Simulation summary

At the DFT-PBEsol level, hcp Ag shows an electronic density of states near the Fermi level (within about 0.2 eV) of 0.281 states/eV per atom and a mean carrier speed at the Fermi energy of 13.28 10⁵ m/s. According to PET-OMat-S (machine-learned potential), ZrTiWN3 in P3m1 has a C44 of 173.4 GPa. At the optB88-vdW level, GeTe in P6_3/mmc shows a volume per atom of 28.2 Å³/atom. Measurements on GeTe (Fm-3m) find a volume of 26.81 Å³/atom (diffraction). According to EAM (force field), fct PtFe (remark: without LO-TO splitting) has an ω_max(Γ) of 232 cm^-1. At the DFT-r2SCAN level, Co6PtNi in P-6m2 ([11-20] axis strained uniaxially by +2%) shows an electronic density of states near the Fermi level (within about 0.2 eV) of 0.546 states/eV per atom, a degree of spin polarisation around E_F of -52.35 % and a largest local spin magnetic moment μ_spin of 1.914 Bohr magnetons. At the DFT (LDA) level, ordered WSe0.25S1.75 in R3m (+1% biaxial strain parallel to (0001)) shows a strain energy per atom of 3.139 meV/atom and an average in-plane stress (tensile positive) of 2.917 GPa. According to DFT (LDA), CaSrTi2O6 in Amm2 (-3% biaxial strain parallel to (001)) has a calculated minimum direct band gap of 2.357 eV. According to HSE06@PBE, CdZnCl4 in I-4 (-0.5% biaxial strain in the (100) plane) has a calculated band gap of 5.01 eV. According to DFT-PBE, δ2-MoN (-2.4% biaxial strain parallel to (10-10)) has an electronic density of states near the Fermi level (within about 0.2 eV) of 0.451 states/eV per atom and a mean carrier speed at the Fermi energy of 7.132 10⁵ m/s. According to SevenNet-l3i5 (machine-learned potential), NaZnCO3F in P-6m2 has a volume per atom of 11.8 Å³/atom. According to DFT-PBEsol, Cs4PdNiSb4 in C2/m has a mean distance d_avg of the 3 nearest atoms from the Sb site of 2.657 angstrom. At the PET-OMat-S (machine-learned potential) level, TiWCo3Al3 in P-4m2 (remark: without LO-TO splitting) shows an ω_max(Γ) of 393 cm^-1. According to DFT-r2SCAN, ordered Hf0.5Zr0.5 in P-6m2 (under an applied pressure of 3 GPa) has a volume per atom of 22.3 Å³/atom. According to SevenNet-l3i5 (machine-learned potential), Co2Ni2SnGe in P3m1 has a C11 of 252.2 GPa, a C12 of 169.7 GPa, a C13 of 130.6 GPa, a C33 of 215.4 GPa and a C44 of 22.02 GPa. At the PET-OMat-S (machine-learned potential) level, ordered Ge0.2Si0.8C in Cm shows a bulk modulus B_0 of 175 GPa. At the AM05 level, LiS in P-62m shows a volume per atom of 17.1 Å³/atom. At the MACE-MPA-0 (machine-learned potential) level, ZrSnC2 in P-4m2 shows an enthalpy of formation of 0.43 eV/atom. According to DFT-r2SCAN, AlSiGeTaO8 in I-4m2 (+1% biaxial strain parallel to (001)) has a strain perpendicular to the (001) plane of -0.699 %. At the LAK level, ordered Ta0.5Nb0.5N in Pmma ([010] axis strained uniaxially by +1%) shows an electronic density of states near the Fermi level (within about 0.2 eV) of 0.145 states/eV per atom. At the DFT-r2SCAN level, K2PO3F in Pnma ([100] axis strained uniaxially by +1.2%) shows a distance from phosphorus to the furthest atom in its first coordination sphere of 1.651 angstrom and a mean transverse strain ε_trans of -0.264 %. At the DFT-PBEsol level, B2 MgAg in Pm-3m shows a bulk modulus B_0 of 73 GPa. Measurements on it find a bulk modulus of 66 GPa. At the PET-OMat-S+D3(BJ) (machine-learned potential) level, TiZr2O6 in Immm (under an applied pressure of 2.5 GPa) shows a volume per atom of 10.3 Å³/atom. According to DFT-PBE, RhCo in P-6m2 has an enthalpy of formation of 0.05 eV/atom. At the DFT-PBEsol level, ZrO2 in P4_2/nmc shows a calculated band gap of 3.95 eV. In the lab, it shows a band gap of 5.8 eV (tetragonal). According to Tersoff (force field), ordered Ge0.125Si0.875 in Pmm2 (under an applied pressure of 4 GPa) has a lowest Γ-point phonon frequency excluding acoustic modes (imaginary reported as negative) of 135.7 cm^-1. At the MACE-MPA-0 (machine-learned potential) level, TaAlB4 in Pmmm (remark: without LO-TO splitting) shows an ω_max(Γ) of 815 cm^-1. At the DFT-r2SCAN level, HfSn3O8 in P-42m shows a calculated band gap of 2.48 eV. According to PET-OMAD-S (machine-learned potential), half-Heusler MgAuSn has a bulk modulus B_0 of 72 GPa. According to DFT-PBEsol, ordered ZnS0.6Se0.4 in R3m has an enthalpy of formation of -0.74 eV/atom. According to DFT-PBE, VSi in Cmmm has an enthalpy of formation of -0.31 eV/atom. According to DFT-r2SCAN, Hf2MnCo in I4mm (remark: doubtful: it includes the strain energy of another functional's geometry) has an enthalpy of formation of -0.21 eV/atom. At the DFT-PBE level, a 2D sheet of ordered MoSe0.5S1.5 shows a CBM depth below vacuum of 4.12 eV.